DFT results

N12 predicts that Co7 Ni3 (C2/m) has a magnetic moment of 1.26 μB/atom. MACE-MPA-0 (machine-learned potential) predicts that Co1 Cu1 O7 P2 (C2) (under an applied pressure of 8 GPa) has a volume of 10.6 Å³/atom. When Co1 Cu1 O7 P2 (P1) at ambient pressure is measured, the volume is 10.79 Å³/atom (293 K, diffraction). HSE gives Cs4 Ir1 S4 (C2/m) (-1.5% uniaxial strain parallel to [100]) (remark: not the ground state) a lattice constant a of 11.10 Å, a lattice constant b of 8.061 Å, a lattice constant c of 7.499 Å, a density of 4.300 g/cm³, a mean distance to the nearest neighbour of 2.820 Å and a shortest distance from Cs to its first shell of neighbours of 3.447 Å. HLE16 gives S2 Sn1 (P$\bar{6}$m2) an onset of strong absorption (10 per μm) of 2.538 eV, a reflectance at 589 nm of 24.46 %, a refractive index at 589 nm of 2.956, an extinction coefficient at 589 nm of 0.058, a refractive index at 193 nm of 2.725 and an extinction coefficient at 193 nm of 1.632. In the lab, S2 Sn1 (P-3m1) shows a refractive index of 2.16 (at 589 nm, least principal value). GGA-PBEsol predicts that Co2 Nb1 Zr2 (Immm) has a formation energy of -0.27 eV/atom. r²SCAN predicts that Cu2 Mn1 S3 Se1 Si1 (Cm) (under an applied pressure of 7.5 GPa) has a largest spin moment on one atom of 4.265 μB. Hartree-Fock predicts that Cl1 H1 Rb2 (P4/mmm) has a volume of 37.5 Å³/atom. GGA-PBEsol gives Au1 V2 (C2/m) a density of states within about 0.2 eV of the Fermi level of 0.986 states/eV per atom, a shear modulus (Hill average) of 62.35 GPa, a Young's modulus (Hill average) of 168.7 GPa, a Poisson's ratio (Hill average) of 0.353, a longitudinal speed of sound in a polycrystal of 4.872 km/s and a transverse speed of sound in a polycrystal of 2.322 km/s. r²SCAN gives Co3 Fe1 Mn4 (P4/mmm) (remark: doubtful) a magnetic moment of 1.89 μB/atom. GGA-PBEsol gives Cu2 Ge1 Hg1 S2 Se2 (Fmm2) a formation energy of -0.28 eV/atom. r²SCAN predicts that YNiSb (F-43m) (-1.6% biaxial strain in the (001) plane) has a hole mass (harmonic mean over directions) of 0.230 m_e, an energy relative to the unstrained cell of 8.244 meV/atom and a mean in-plane stress, positive in tension of -3.933 GPa. SevenNet-l3i5 (machine-learned potential) gives Au2 In1 Sb1 (P4/mmm) an elastic constant C44 of 5.12 GPa, a Poisson's ratio (Hill average) of 0.434, a longitudinal speed of sound in a polycrystal of 2.830 km/s, a transverse speed of sound in a polycrystal of 0.966 km/s and an elastic Debye temperature of 113.3 K. r²SCAN predicts that MnCo3 (P-6m2) (remark: doubtful) has an elastic constant C11 of -210.0 GPa, an elastic constant C12 of 626.4 GPa, an elastic constant C13 of 109.0 GPa, an elastic constant C33 of 322.1 GPa, an elastic constant C44 of 7.91 GPa and an orbital moment of the most magnetic element of 0.093 μB. PBEsol0 predicts that C$_7$H$_3$F$_2$N (P2$_1$/m) has a theoretical smallest direct gap of 5.238 eV. r²SCAN gives O5 Sn1 W1 (C2) (+2% uniaxial strain parallel to [010]) a hole mass (harmonic mean over directions) of 3.135 m_e, an energy relative to the unstrained cell of 2.002 meV/atom and a uniaxial stress, positive in tension of 2.952 GPa. RPA@r2SCAN predicts that TaNiGa (Cmcm) has an energy relative to the F-43m structure of 49.11 meV/atom.